{"formula": "Hf3InB", "sg": "Pm-3m", "case": "(111) surface, ending in half a plane of B over Hf3In", "xc": "DFT (r2SCAN)", "work function [eV]": 4.70}
{"formula": "(0001) η-Ti₃N₂ surface", "case": "outermost layer Ti, subsurface N", "xc": "DFT (r2SCAN)", "work function [eV]": 4.80}
{"formula": "(110) G-phase Hf₆Co₁₆Si₇ surface", "case": "outermost layer a half-occupied layer of Co, subsurface Hf₂Co₈Si₃", "xc": "DFT (r2SCAN)", "work function [eV]": 4.26}
{"formula": "(101̄1) hexagonal SrIn₃ surface", "sg": "P6₃/mmc", "case": "outermost layer 2 In, subsurface Sr", "xc": "DFT (r2SCAN)", "work function [eV]": 3.70}
{"formula": "Mn3FeCo4", "sg": "P4/mmm", "case": "(101) surface, ending in Co over Fe", "xc": "DFT (r2SCAN)", "work function [eV]": 4.01}
{"formula": "(001) orthorhombic V₆ZnAl₅ surface", "sg": "Immm", "case": "outermost layer V₂Al, subsurface Al", "xc": "DFT (r2SCAN)", "work function [eV]": 4.09}
{"formula": "(112) tetragonal Cu₃MnS₄ surface", "sg": "I4̄2m", "case": "outermost layer 4 S, subsurface Cu₃Mn", "xc": "DFT (r2SCAN)", "work function [eV]": 6.21}
{"formula": "TmNi2Al3", "sg": "P6/mmm", "case": "(0001) surface, ending in Tm2Al6 over TmNi6Al3", "xc": "DFT (r2SCAN)", "work function [eV]": 4.35}
{"formula": "(110) cubic BiNiSe surface", "sg": "P2₁3", "case": "outermost layer a half-occupied layer of Se, subsurface Ni", "xc": "DFT (r2SCAN)", "work function [eV]": 4.82}
{"formula": "(0001) 2H-niobium diselenide surface", "sg": "P6₃/mmc", "case": "outermost layer Se, subsurface Nb", "xc": "r2SCAN+rVV10", "work function [eV]": 5.64, "measured": "NbSe2 (P63/mmc): work function 5.9 eV"}
{"formula": "(001) tetragonal UMn₂Si₂ surface", "sg": "I4/mmm", "case": "outermost layer a half-occupied layer of U, subsurface Si", "xc": "DFT (r2SCAN)", "work function [eV]": 3.18}
{"formula": "Pd5As", "sg": "C2/m", "case": "(001) surface, ending in Pd over As", "xc": "DFT (r2SCAN)", "work function [eV]": 4.56}
{"formula": "(001) monoclinic CaV₄O₈ surface", "sg": "Cm", "case": "outermost layer O, subsurface O and V", "xc": "DFT (r2SCAN)", "work function [eV]": 5.11}
{"formula": "Ce5Tl3", "sg": "I4/mcm", "case": "(110) surface, ending in half a plane of Ce2Tl2 over 2 Ce", "xc": "DFT (r2SCAN)", "work function [eV]": 3.58}
{"formula": "(101) tetragonal Ti₄N₅ surface", "sg": "I4/m", "case": "outermost layer N, subsurface Ti, N and Ti", "xc": "DFT (r2SCAN)", "work function [eV]": 3.90}
{"formula": "(101) tetragonal YNi₄Al₈ surface", "sg": "I4/mmm", "case": "outermost layer Al, subsurface YNi₂Al₂", "xc": "DFT (r2SCAN)", "work function [eV]": 4.13}
{"formula": "(100) cubic Tb₄PtGa₁₂ surface", "sg": "Im3̄m", "case": "outermost layer Ga, subsurface Tb₄Ga₂", "xc": "DFT (r2SCAN)", "work function [eV]": 3.55}
{"formula": "(111) cubic Ni₃CdN surface", "sg": "Pm3̄m", "case": "outermost layer Ni₃Cd, subsurface N", "xc": "DFT (r2SCAN)", "work function [eV]": 4.97}
{"formula": "(011̄2) rhombohedral BaIr₂Cu surface", "sg": "R3m", "case": "outermost layer Cu, subsurface Ir", "xc": "DFT (r2SCAN)", "work function [eV]": 4.19}
{"formula": "Ba2NiIrIn4", "sg": "Amm2", "case": "(001) surface, ending in Ba over 2 In", "xc": "DFT (r2SCAN)", "work function [eV]": 2.00}
{"formula": "(211) tetragonal Hf₄FeCo surface", "sg": "I422", "case": "outermost layer Co, subsurface Hf", "xc": "DFT (r2SCAN)", "work function [eV]": 4.03}
{"formula": "(101) orthorhombic TaW₃ surface", "sg": "Immm", "case": "outermost layer W, subsurface W and Ta", "xc": "DFT (r2SCAN)", "work function [eV]": 3.79}
{"formula": "(101̄0) trigonal Ba₃CaIr₂O₉ surface", "sg": "P3̄m1", "case": "outermost layer a half-occupied layer of O, subsurface BaIr", "xc": "DFT (r2SCAN)", "work function [eV]": 3.92}
{"formula": "(001) orthorhombic Sr₃MgRh₃ surface", "sg": "Cmcm", "case": "outermost layer Sr, subsurface Rh", "xc": "DFT (r2SCAN)", "work function [eV]": 2.54}